{"formula": "CaZnAsCl", "sg": "R-3m, no. 166", "xc": "rVV10", "mean atomic volume [Å^3/atom]": 23.7}
{"formula": "Sn₂TiSe₄Te₂", "sg": "C2/m, no. 12", "case": "at 3 GPa", "xc": "r²SCAN+D3(BJ)", "mean atomic volume [Å^3/atom]": 24.8}
{"formula": "ScHfMo4", "sg": "F-43m", "case": "at 2.5 GPa", "xc": "optB88-vdW", "mean atomic volume [Å^3/atom]": 17.9}
{"formula": "ZrSn2S5Se", "sg": "P3m1", "case": "-1.6% biaxial strain in the (0001) plane", "xc": "LDA", "mean atomic volume [Å^3/atom]": 21.4}
{"formula": "B₂AsP", "sg": "P-4m2, no. 115", "case": "1:1 superlattice", "xc": "BLYP", "mean atomic volume [Å^3/atom]": 13.3}
{"formula": "BeO", "sg": "F-43m, no. 216", "case": "(001) biaxial strain, ε = -1.5%", "xc": "PET-OMat-S (machine-learned potential)", "mean atomic volume [Å^3/atom]": 6.9, "measured": "unstrained BeO (P63mc): volume = 6.90 Å³/atom (diffraction)"}
{"formula": "MgSb4O8", "sg": "P-1", "xc": "MACE-MPA-0 (machine-learned potential)", "mean atomic volume [Å^3/atom]": 15.0}
{"formula": "LiO₂Cl", "sg": "Cmcm, no. 63", "case": "at 3 GPa", "xc": "BEEF-vdW", "mean atomic volume [Å^3/atom]": 13.6, "measured": "LiO2Cl (P42/ncm) at ambient pressure: volume = 14.35 Å³/atom (293 K, diffraction)"}
{"formula": "Ba₃Pt₃AlZn₂In₃", "sg": "Cm, no. 8", "xc": "HSE06", "mean atomic volume [Å^3/atom]": 27.0}
{"formula": "MoPd₄", "sg": "R-3m, no. 166", "case": "(0001) biaxial strain, ε = -0.75%", "xc": "HSE06", "mean atomic volume [Å^3/atom]": 14.8}
{"formula": "NaCl-type LaO", "case": "(001) biaxial strain, ε = +3%", "xc": "PBEsol", "mean atomic volume [Å^3/atom]": 17.3}
{"formula": "Si₅Ge", "sg": "I-4m2, no. 119", "xc": "r²SCAN", "mean atomic volume [Å^3/atom]": 20.5}
{"formula": "ordered NaAgSe₀.₅Te₀.₅", "sg": "P-6m2, no. 187", "xc": "N12", "mean atomic volume [Å^3/atom]": 24.2}
{"formula": "AgNCO", "sg": "Cmcm, no. 63", "case": "(010) biaxial strain, ε = +1.6%", "xc": "HSE06+D3", "remark": "doubtful: it relaxed to a cell whose proportions differ from the given one's by over 8%", "mean atomic volume [Å^3/atom]": 16.3}
{"formula": "CdP2", "sg": "I4122", "xc": "PET-MAD-S 1.6 (machine-learned potential)", "mean atomic volume [Å^3/atom]": 22.6, "measured": "CdP2 (Pna21): volume = 23.07 Å³/atom (diffraction)"}
{"formula": "Ca4BiSe2I", "sg": "I4/mmm", "xc": "HSE06", "mean atomic volume [Å^3/atom]": 30.5}